First-principles data

Within DFT (LDA), Pb6Ca4As6O24BrCl (space group P-3) is found to have a volume of 14.7 Å³ per atom.
VY2AsO8 (space group I-4m2) was studied in hybrid DFT (HSE06), where its volume equals 13.2 Å³ per atom.
SnMgSr2 (space group Fm-3m) was studied in PET-MAD-S 1.6 (machine-learned potential), where its volume equals 33.7 Å³ per atom.
TaMo3S4Se4 (space group Pm) was studied in r2SCAN+D3(BJ), where its volume equals 19.5 Å³ per atom.
Fe4Se3S3 (space group R32) was studied in SevenNet-0 (machine-learned potential), where its volume equals 15.4 Å³ per atom.
Cu2Au3Zr3 (space group P-62m) was studied in r2SCAN+D3(BJ)-ATM, where its volume equals 17.8 Å³ per atom.
As measured, NbTe2 (C2/m) has a volume of 26.20 Å³/atom (diffraction). 2H-NbTe2 (space group P63/mmc) was studied in rVV10, where its volume equals 27.7 Å³ per atom.
Within DFT (r2SCAN), InSc2LuYN5 (space group C2) is found to have a volume of 12.8 Å³ per atom.